Calculated properties

Janus SnSSe (P3m1), nanosheet, 2 layers by PBE+D3(BJ) -> me* 0.34 mₑ
MoSeTe (P63mc), nanosheet, 2 layers by rev-vdW-DF2 (remark: doubtful) -> valence band maximum below the vacuum level 5.73 eV
Bi2Te3 (R-3m), nanosheet, 2 layers by DFT-LDA -> computed energy band gap 0.55 eV [experiment: Bi2Te3 (rhombohedral tetradymite, R-3m): band gap = 0.14 eV (film, 10 layers, 300 K, ARPES)]
AlBN2 (11-20) (P3m1), 5.7 Å film by DFT (PBEsol) -> valence band maximum below the vacuum level 5.11 eV
half-Heusler NiScSb (1 1 0) (F-43m), 10.7 Å film by DFT-LDA (remark: doubtful: so small a gap may close between the k-points) -> computed energy band gap 0.03 eV [experiment: bulk NiScSb (F-43m): band gap = 0.38 eV (Arrhenius fit of resistivity)]
ordered Hf0.25Ti0.75O2 (Amm2) by r2SCAN meta-GGA -> εs 39.2
ordered AgBr0.75Cl0.25 (Pm-3m), Pb at the Ag position (next to 4 Br and 2 Cl), 1 in 16 by r2SCAN+rVV10 -> computed widest DOS gap near the Fermi level EF 1.290 eV, computed energy of the lowest unoccupied state relative to the highest occupied state 0.000 eV
SnMgSSe (11-20) (R3m), 7.8 Å film by DFT-LDA -> electron affinity 3.67 eV